Calculated properties

When InGaNAs(11-20) (P3m1, No. 156) (3.8 Å slab) is calculated with revPBE, the electron affinity χ is 3.50 eV.
When SnSiO4 (Cmmm) is calculated with PBEsol, the enthalpy of formation is -2.12 eV per atom.
We ran SevenNet-l3i5 (machine-learned potential) on rutile-type ruthenium(IV) oxide and found that its atomic volume is 10.8 A^3/atom. As measured, it has a volume of 10.46 Å³/atom (diffraction).
We ran PBEsol on HfSnSi2O8 (I-4m2, No. 119) and found that its lattice parameter along the a axis is 6.541 Å and its lattice constant c is 6.014 Å.
We ran PBE+D3(BJ) on rhombohedral aluminum carbide(11-20) (5.0 Å slab) (remark: doubtful: it includes the strain energy of another functional's geometry) and found that its surface energy is 2.34 J/m^2.
When TiNb2MoSi8 (C222, No. 21) is calculated with MS2, the near-Fermi-level density of states (DOS, window half-width ≈ 0.4 eV) is 0.354 states/eV per atom.
When CoPtSi2 (Pmc21, No. 26) is calculated with PET-OMat-S (machine-learned potential), the enthalpy of formation is -0.62 eV per atom.
We ran rVV10 on the (001) surface of ε-Ti2N (P42/mnm) (4.5 Å film) and found that its near-Fermi-level density of states (DOS, window half-width ≈ 0.2 eV) is 1.026 states/eV per atom.